Computed values

Within HSE06, Os2ThP2 [Pnma, #62] is found to have a calculated electronic band gap of 0.61 eV. Within HSEsol, Sn5Pt2Pb3O20 [Cmmm, #65] is found to have a calculated electronic band gap of 1.64 eV. TcSn15Zr8O47F [P1, #1] was studied in HSE06, where its calculated electronic band gap equals 1.99 eV. Ti3Y2O9 [Pnma, #62] was studied in HSE06, where its calculated electronic band gap equals 3.85 eV. Y11Ni60C6 [Im-3m] was studied in r2SCAN, where its calculated electronic band gap equals 0.00 eV. Within GW (G0W0 from r²SCAN), Lu2BaTe4 [Pnma, #62] (start: r²SCAN) is found to have a calculated electronic band gap of 1.80 eV. Within PBE0, lithium aluminum oxide [I-42d, #122] is found to have a calculated electronic band gap of 7.71 eV. Within HSE06, BaZnO2 [Cmcm] is found to have a calculated electronic band gap of 3.88 eV. Ti3HfO8 [P-1, #2] was studied in r²SCAN+rVV10, where its calculated electronic band gap equals 2.82 eV. LiB26N26 [P-3, #147] was studied in HSE06, where its calculated electronic band gap equals 1.50 eV. Within r²SCAN+rVV10, W3Te2S4 [C2, #5] is found to have a calculated electronic band gap of 1.03 eV. GaPO4 [P2/c] was studied in HSE06, where its calculated electronic band gap equals 6.60 eV. In experiments on GaPO4 (P3121), the band gap is 7.1 eV. Al6La4O15 [C2/c, #15] was studied in HSE06, where its calculated electronic band gap equals 6.11 eV. Bi6MoO9Cl6 [P21/m] was studied in r²SCAN+D4, where its calculated electronic band gap equals 0.75 eV. Within r2SCAN, Zr6ScMgLi13N14 [P3, #143] is found to have a calculated electronic band gap of 2.22 eV. Within DD-r²SCANH with spin-orbit coupling, gallium monoxide [Pbca, #61] is found to have a calculated electronic band gap of 4.06 eV.